Calculated properties

trigonal CInNSi (P3m1, No. 156) was studied in SCAN, where its mean electron mass equals 0.23 electron masses.
trigonal S3Sr2Y (P-3m1, No. 164) was studied in OFR2 (remark: doubtful: it includes the strain energy of another functional's geometry), where its energy of formation equals -2.25 eV per atom.
Within HSE, tetragonal Br5ClCs2Sn (I4mm, No. 107) is found to have a computed smallest direct gap of 2.802 eV.
Within LDA, Hf4CN3 (P-3m1) (remark: doubtful: it includes the strain energy of another functional's geometry) is found to have an energy of formation of -1.77 eV per atom.
Within PBEsol+U, scheelite-type MoO4Sr (I4_1/a, No. 88) is found to have a computed band gap of 4.00 eV.
Within rev-vdW-DF2, cubic Ag3Te4V (P-43m, No. 215) is found to have an energy of formation of -0.14 eV per atom.
hexagonal NiRhTa (P6_3/mmc, No. 194) was studied in HISS, where its volume equals 13.6 Å³ per atom.
Within r2SCAN+rVV10, YCo2B2 (Fddd) is found to have a computed band gap of 0.00 eV.
LiSrP (P-6m2) was studied in r²SCAN, where its energy of formation equals -1.07 eV per atom.
Within r²SCAN, monoclinic AsGa2N (Cm, No. 8) is found to have a computed band gap of 0.81 eV.
orthorhombic CHfZr (Pmn2_1, No. 31) was studied in BEEF-vdW, where its energy of formation equals -0.63 eV per atom.
Within GGA-PBEsol, rhombohedral BiF6Fr (R-3, No. 148) is found to have a bulk modulus of 9 GPa.
ZnBeSe2 (I-42d) was studied in GGA-PBEsol, where its energy of formation equals -0.72 eV per atom.
CrAs2 (C2/m) (+4.5% uniaxial strain along [001]) was studied in LDA (VWN), where its density of states within about 0.2 eV of the Fermi level equals 0.416 states/eV per atom.
Within HSEsol, tetragonal Al4YZn3 (P4/mmm, No. 123) is found to have a density of states within about 0.2 eV of the Fermi level of 0.141 states/eV per atom.
Within rVV10, beta-InSe (P6_3/mmc, No. 194) is found to have a volume of 30.9 Å³ per atom.
Within GGA-PBEsol, Rh2ZnGe (P4/mmm) is found to have an elastic Debye temperature of 327.2 K.
Within AM05, tetragonal Bi4GeHg2Si (I-4, No. 82) is found to have a density of states within about 0.2 eV of the Fermi level of 0.179 states/eV per atom.
Ag2LaYSe4 (P2/m) was studied in MACE-MPA-0 (machine-learned potential), where its energy of formation equals -1.22 eV per atom.
Lu4O4H3F (Pm) was studied in GGA-PBEsol, where its computed band gap equals 2.98 eV.
tetragonal BeCd4Se5 (I-4, No. 82) was studied in r²SCAN, where its density equals 5.456 g/cm³, its mean distance to the nearest neighbour equals 2.451 Å, its lattice constant a equals 9.342 Å, its lattice constant c equals 5.953 Å and its mean distance from the Cd site to its 4 nearest neighbours equals 2.653 Å.
Within LC-ωPBE, rhombohedral CaCl2Hg (R-3m, No. 166) (sheared by +2.25% between the [0001] and [11-20] axes) is found to have a computed smallest direct gap of 8.149 eV.
monoclinic Sc2Se3 (C2/c, No. 15) was studied in r2SCAN+SOC (remark: doubtful: it includes the strain energy of another functional's geometry), where its energy of formation equals -1.95 eV per atom.
tetragonal CdIn2Ti2Zr (I4/mmm, No. 139) was studied in r²SCAN, where its density of states within about 0.4 eV of the Fermi level equals 0.824 states/eV per atom.
Within GGA-PBEsol, B2NP (Pmc21) (+3.6% biaxial strain in the (001) plane) is found to have a volume of 9.2 Å³ per atom.
When unstrained O6V2Zn (C2/m) is measured, the highest zone-centre phonon is 914 cm⁻¹ (powder, Raman). orthorhombic O6V2Zn (Amm2, No. 38) (+1% biaxial strain parallel to (001)) was studied in r²SCAN (remark: without LO-TO splitting), where its top optical phonon equals 1078 cm⁻¹.
triclinic CdNa2SSe3Sn (P1, No. 1) was studied in LDA, where its mean electron mass equals 0.21 electron masses.
Within r2SCAN+rVV10, monoclinic BrISn (C2/m, No. 12) is found to have a mean distance from the Sn site to its 6 nearest neighbours of 3.089 Å.
orthorhombic BaO6SrZr2 (Imm2, No. 44) was studied in LDA, where its energy of formation equals -3.71 eV per atom.
Experimentally, BaO3Zr (Pm-3m) has a = 4.192 Å (cubic perovskite) and a density of 6.26 g/cm³ (cubic, theoretical (X-ray) density). Within r²SCAN, cubic BaO3Zr (Pm-3m, No. 221) is found to have a lattice constant a of 4.205 Å, a density of 6.176 g/cm³, a mean distance to the nearest neighbour of 2.277 Å and a mean distance from Zr to its 6 nearest neighbours of 2.103 Å.
Within r2SCAN+rVV10, tetragonal GeNiPd (P4/nmm, No. 129) (-0.75% biaxial strain parallel to (110)) is found to have a computed band gap of 0.00 eV.
Within LDA, rhombohedral CsO3RbSn2 (R-3m, No. 166) ((10-10) biaxial strain, ε_∥ = -2.4%, ε_⊥ = 0) is found to have a computed smallest direct gap of 0.630 eV.